{"compound": "Fe₂NiGa inverse Heusler alloy", "method": "r²SCAN+rVV10", "V/N [Å^3/atom]": 11.6, "lab value": "Fe2NiGa (Fm-3m): volume = 12.07 Å³/atom (diffraction)"}